DFT results

formula, space group, system, theory, result, experimental value
wurtzite GaN, P63mc, +1% biaxial strain in the (0001) plane, DFT-PBEsol, volume 12 Å³/atom, unstrained GaN (P63mc): volume 11.52 Å³/atom (diffraction)
In2Al4PAs5, Cm, on the lattice of Ga2Al4PAs5, DFT-r2SCAN, calculated band gap 1.8 eV, -
MgPbO2, P4mm, on the lattice of MgSnO2, rev-vdW-DF2, hole mass (harmonic mean over directions) 1.093 m_e, -
SnPtS2Se2, Pm, -1.2% uniaxial strain along [010], PBE+D3(BJ), longest distance from S to its first shell of neighbours 2.599 Å; mean transverse strain 0.521 %, -